Calculated properties

[r2SCAN] SnSi5Ge6 [Pm], -1.6% uniaxial strain parallel to [100]: lattice parameter a = 6.798 Å, unit cell dimension b = 4.001 Å, unit cell dimension c = 9.789 Å, theoretical density = 4.335 g/cc, mean distance to the closest neighbouring atom = 2.405 Å, minimum first-shell coordination distance d_min of Si = 2.349 Å
[PBE] YSc2InN4 [P2/m], +0.5% uniaxial strain parallel to [001]: lattice parameter a = 5.686 Å, unit cell dimension b = 3.306 Å, unit cell dimension c = 5.780 Å, theoretical density = 5.688 g/cc, mean distance to the closest neighbouring atom = 2.301 Å, minimum first-shell coordination distance d_min of In = 2.372 Å
[PBE] Al5P2As3 [R3m], ε_biax = -0.5% in the (0001) plane: lattice parameter a = 3.968 Å, unit cell dimension c = 48.98 Å, theoretical density = 3.146 g/cc, mean distance to the closest neighbouring atom = 2.417 Å, minimum first-shell coordination distance d_min of As = 2.450 Å, first-shell As bond distance (max.) = 2.478 Å
[r2SCAN] W7Mo [P-4m2], -1% uniaxial strain parallel to [110]: lattice parameter a = 5.054 Å, unit cell dimension c = 5.048 Å, theoretical density = 17.81 g/cc, mean distance to the closest neighbouring atom = 2.595 Å, minimum first-shell coordination distance d_min of Mo = 2.524 Å, first-shell Mo bond distance (max.) = 3.110 Å
[PBEsol] RbZn4As3 [P4/mmm], -0.8% uniaxial strain parallel to [110]: lattice parameter a = 4.123 Å, unit cell dimension c = 10.23 Å, theoretical density = 5.463 g/cc, mean distance to the closest neighbouring atom = 2.639 Å, minimum first-shell coordination distance d_min of Zn = 2.485 Å, first-shell Zn bond distance (max.) = 3.230 Å [measured: unstrained RbZn4As3 (P4/mmm): a = 4.171, c = 10.355 Å (200 K, diffraction)]
[PBE] iron chromium sulfide [Fd-3m], at p = 5 GPa: lattice parameter a = 9.715 Å, theoretical density = 4.174 g/cc, mean distance to the closest neighbouring atom = 2.263 Å [measured: FeCr2S4 (daubreeite, spinel type, Fd-3m) at ambient pressure: density 3.866 g/cm³ (298 K, X-ray diffraction); FeCr2S4 (spinel, Fd-3m) at ambient pressure: a = 9.97 Å]
[PBE+D3(BJ)] W3MoS4Se4 [P3m1], -1% biaxial strain in the (0001) plane: lattice parameter a = 3.180 Å, unit cell dimension c = 24.96 Å, theoretical density = 8.292 g/cc, mean distance to the closest neighbouring atom = 2.453 Å, minimum first-shell coordination distance d_min of S = 2.398 Å, first-shell S bond distance (max.) = 2.414 Å
[PBEsol] AlGaAs2 [P-4m2], -0.8% biaxial strain in the (001) plane: lattice parameter a = 3.983 Å, unit cell dimension c = 17.11 Å, theoretical density = 4.526 g/cc, mean distance to the closest neighbouring atom = 2.449 Å, minimum first-shell coordination distance d_min of Ga = 2.446 Å, first-shell Ga bond distance (max.) = 2.449 Å
[PBE] Hf2Zr5N7 [R-3m], ε_biax = -1.5% in the (0001) plane: lattice parameter a = 3.190 Å, unit cell dimension c = 56.22 Å, theoretical density = 9.162 g/cc, mean distance to the closest neighbouring atom = 2.266 Å, minimum first-shell coordination distance d_min of Zr = 2.278 Å, first-shell Zr bond distance (max.) = 2.309 Å
[PBE] Cd2AlNbS6 [R3], ε_biax = +0.75% in the (11-20) plane: lattice parameter a = 6.415 Å, unit cell dimension c = 18.50 Å, theoretical density = 4.083 g/cc, mean distance to the closest neighbouring atom = 2.414 Å, minimum first-shell coordination distance d_min of Al = 2.395 Å, first-shell Al bond distance (max.) = 2.493 Å
[PBE+D3(BJ)] Ta2PdS6 [C2/m]: lattice parameter a = 11.58 Å, unit cell dimension b = 3.247 Å, unit cell dimension c = 9.843 Å, theoretical density = 6.532 g/cc, mean distance to the closest neighbouring atom = 2.401 Å, conventional unit-cell parameter β = 114.8 ° [measured: a = 11.787, b = 3.272, c = 9.971 Å (diffraction, on the paper's own axes)]
[LDA] SnTiO2S [Pmm2]: lattice parameter a = 3.764 Å, unit cell dimension b = 4.841 Å, theoretical density = 5.195 g/cc, mean distance to the closest neighbouring atom = 2.088 Å
[PBE] RbCd2AsSe [I-4m2]: lattice parameter a = 4.776 Å, unit cell dimension c = 15.39 Å, theoretical density = 4.391 g/cc, mean distance to the closest neighbouring atom = 2.791 Å
[PBE] stannic oxide [Fd-3m]: lattice parameter a = 8.915 Å, theoretical density = 2.825 g/cc, mean distance to the closest neighbouring atom = 1.930 Å, minimum distance from Sn to any other atom = 1.930 Å [measured: SnO2 (cassiterite, P42/mnm): density 7.02 g/cm³ (specific gravity)]
[r2SCAN] TiSi3O8 [P-4m2], +1% uniaxial strain parallel to [001]: lattice parameter a = 5.354 Å, unit cell dimension c = 7.791 Å, theoretical density = 1.934 g/cc, mean distance to the closest neighbouring atom = 1.626 Å, minimum first-shell coordination distance d_min of Ti = 1.789 Å, first-shell Ti bond distance (max.) = 1.789 Å
[PBE] B1 lutetium monoselenide: lattice parameter a = 5.631 Å, theoretical density = 9.447 g/cc, mean distance to the closest neighbouring atom = 2.815 Å [measured: a = 5.572 Å (NaCl type, 298 K)]